At the DFT (r2SCAN) level, monoclinic Ta₃SeS₈ (P2₁/m) shows a lowest plasma energy ħω_p over all polarisations of 0.53 eV, a middle principal plasma frequency normalised by the highest of 0.24, a total solar absorptance of a smooth, flat surface of 66 %, a localised surface plasmon Q factor (−ε1/ε2) for 1064 nm light of 0.00, a reflectance at 1064 nm of 29 % and a difference in reflectivity between polarization directions at a wavelength of 1064 nm of 13 points. At the r2SCAN+rVV10 level, trigonal TmTh₂Pt₂AgSn₃ (P3m1) (remark: 4f moments left out) shows a magnetic moment per atom of 0.00 Bohr magnetons per atom. According to DFT (r2SCAN), hexagonal Y₂AgGe₃ (P-6m2) has a cell volume per atom of 21.4 Å³ per atom. At the r2SCAN+rVV10, with independent particles level, cubic RhCdBi (F-43m) shows a k_film(248 nm) of 1.61 and a 248 nm refractive index (RI) of the film of 1.95. At the r2SCAN+rVV10 level, the (14-50) surface of Pb4Bi3 (R-3) shows a surface energy per unit area of 0.48 J m⁻². According to hybrid DFT (HSE06), orthorhombic BaSi₂ has an E_form of -0.40 eV/atom. In the lab, it shows a formation enthalpy of -36.6 kcal/mol (298 K). At the rev-vdW-DF2 level, monoclinic AgOCN (P2₁/m) shows a cell volume per atom of 15.3 Å³ per atom. In experiments on it, the volume is 14.89 Å³/atom (diffraction). According to r2SCAN+rVV10, trigonal W₄Mo₃Te₆S₈ (P-3) has an E_form of -0.64 eV/atom.